First-principles data

We ran r2SCAN on the magnesium beryllium nitride MgBe₂N₂ in P3̄m1 and found that its cell volume per atom is 7.6 Å3/atom. When MgBe2N2 (P-3m1) is measured, the volume is 7.70 Å³/atom (diffraction).

When rock-salt TiN in Fm-3m is calculated with r2SCAN, the cell volume per atom is 9.5 Å3/atom. Experimentally, it has a volume of 9.49 Å³/atom (diffraction).